DFT results

fcc Ir (space group Fm-3m)
functional: DFT (r2SCAN)
electronic density of states near the Fermi level (within about 0.4 eV): 0.921 states/eV per atom

Ti (space group Fm-3m)
functional: DFT (r2SCAN)
electronic density of states near the Fermi level (within about 0.4 eV): 1.556 states/eV per atom
polarization-averaged intraband plasma energy: 5.650 eV
orientation-averaged ρλ product: 5.930 10⁻¹⁶ Ω m²
observed: Ti (P63/mmc): plasma energy 2.52 eV (Drude fit by eye to infrared optical constants)

In2AsN (space group P-4m2, no. 115)
functional: DFT-PBEsol
remark: doubtful
electronic density of states near the Fermi level (within about 0.4 eV): 0.163 states/eV per atom

Na (space group P6_3/mmc, no. 194)
functional: DFT-PBEsol
electronic density of states near the Fermi level (within about 0.4 eV): 0.458 states/eV per atom
shear modulus (VRH average): 2.98 GPa
E_VRH: 8.00 GPa
structural energy difference ΔE relative to the bcc phase: -0.55 meV per atom
Poisson's ratio (Hill): 0.344
longitudinal sound speed in the polycrystalline material: 3.413 km/s
observed: Na (Im-3m): shear modulus 1.7 GPa (295 K, acoustic), Poisson's ratio 0.34; Na (bcc, Im-3m): Young's modulus 6.8 GPa, longitudinal speed of sound 3310 m/s

TaTiAl2 (space group P4/mmm, no. 123), (1+1) SL
functional: DFT (r2SCAN)
electronic density of states near the Fermi level (within about 0.4 eV): 0.606 states/eV per atom
shear modulus (VRH average): 78.88 GPa
E_VRH: 199.9 GPa
C11: 297.7 GPa
C12: 50.79 GPa
C13: 93.28 GPa

SrCd3O4 (space group Pm-3m, no. 221)
functional: DFT (LDA)
remark: doubtful
electronic density of states near the Fermi level (within about 0.4 eV): 0.034 states/eV per atom

rock-salt TaC (space group Fm-3m, no. 225)
functional: PBEsol+SOC
remark: doubtful
electronic density of states near the Fermi level (within about 0.4 eV): 0.314 states/eV per atom

Au4BiPb (space group F-43m)
functional: rSCAN
electronic density of states near the Fermi level (within about 0.4 eV): 0.306 states/eV per atom

CaTl (space group R-3m, no. 166)
functional: DFT (r2SCAN)
electronic density of states near the Fermi level (within about 0.4 eV): 0.441 states/eV per atom

Au (space group Im-3m)
functional: DFT-PBE
remark: doubtful
electronic density of states near the Fermi level (within about 0.4 eV): 0.274 states/eV per atom

LaSn2Pb (space group P4/mmm, no. 123)
functional: DFT (LDA)
remark: doubtful
electronic density of states near the Fermi level (within about 0.4 eV): 0.538 states/eV per atom

B2 ScZn
functional: DFT-PBEsol
electronic density of states near the Fermi level (within about 0.4 eV): 0.866 states/eV per atom
shear modulus (VRH average): 47.45 GPa
E_VRH: 119.7 GPa
C11: 116.7 GPa
C12: 67.02 GPa
C44: 73.04 GPa

SrCaPd4P4 (space group Cmmm, no. 65)
functional: DFT-PBEsol
electronic density of states near the Fermi level (within about 0.4 eV): 0.379 states/eV per atom
shear modulus (VRH average): 54.86 GPa
E_VRH: 143.2 GPa
highest Γ-point phonon frequency of the simulation cell: 409.1 1/cm
ΔE_mix vs. I4/mmm SrPd2P2 and I4/mmm CaPd2P2: 3.099 meV per atom
Poisson's ratio (Hill): 0.306

B2 RuAl (space group Pm-3m)
functional: DFT (r2SCAN)
electronic density of states near the Fermi level (within about 0.4 eV): 0.701 states/eV per atom
polarization-averaged intraband plasma energy: 8.037 eV
orientation-averaged ρλ product: 5.543 10⁻¹⁶ Ω m²

TaNbC2 (space group P4/nmm, no. 129), (2+2) SL
functional: DFT-PBEsol
electronic density of states near the Fermi level (within about 0.4 eV): 0.341 states/eV per atom
shear modulus (VRH average): 218.0 GPa
E_VRH: 536.9 GPa
Poisson's ratio (Hill): 0.231
longitudinal sound speed in the polycrystalline material: 7.440 km/s
polycrystalline transverse sound velocity: 4.399 km/s

HfAlB4 (space group Pmmm, no. 47)
functional: DFT (r2SCAN)
electronic density of states near the Fermi level (within about 0.4 eV): 0.127 states/eV per atom

TaW (space group P4/mmm), 3 + 3 superlattice
functional: DFT (r2SCAN)
electronic density of states near the Fermi level (within about 0.4 eV): 0.661 states/eV per atom
polarization-averaged intraband plasma energy: 6.721 eV
ħω_p,ab: 7.191 eV
c-axis unscreened plasma energy: 5.663 eV
orientation-averaged ρλ product: 7.334 10⁻¹⁶ Ω m²
in-plane ρλ product: 6.331 10⁻¹⁶ Ω m²

SrCaGa8 (space group Cmmm, no. 65)
functional: DFT-PBEsol
electronic density of states near the Fermi level (within about 0.4 eV): 0.233 states/eV per atom
highest Γ-point phonon frequency of the simulation cell: 247.4 1/cm
ΔE_mix vs. I4/mmm SrGa4 and I4/mmm CaGa4: 1.749 meV per atom

AlB2-type VB2 (space group P6/mmm, no. 191)
functional: DFT-PBEsol
electronic density of states near the Fermi level (within about 0.4 eV): 0.388 states/eV per atom
shear modulus (VRH average): 256.0 GPa
E_VRH: 597.6 GPa
C11: 711.7 GPa
C12: 127.0 GPa
C13: 132.7 GPa
observed: Young's modulus 510 GPa

HfNbC2 (space group P4/mmm)
functional: DFT-PBEsol
remark: doubtful
electronic density of states near the Fermi level (within about 0.4 eV): 0.296 states/eV per atom
ΔE_mix vs. Fm-3m HfC and Fm-3m NbC: 2.788 meV per atom

Mg3Lu2Sc (space group P-3m1, no. 164)
functional: DFT (LDA)
electronic density of states near the Fermi level (within about 0.4 eV): 1.015 states/eV per atom
highest Γ-point phonon frequency of the simulation cell: 246.4 1/cm
ΔE_mix vs. Pm-3m MgLu and Pm-3m MgSc: 5.361 meV per atom

Be2AlRh3 (space group P-3m1, no. 164)
functional: LAK
electronic density of states near the Fermi level (within about 0.4 eV): 0.313 states/eV per atom

CuIr (space group P4/mmm, no. 123)
functional: TPSS
electronic density of states near the Fermi level (within about 0.4 eV): 1.350 states/eV per atom

rhombohedral Bi (space group R-3m, no. 166)
functional: DFT (LDA)
remark: doubtful
electronic density of states near the Fermi level (within about 0.4 eV): 0.186 states/eV per atom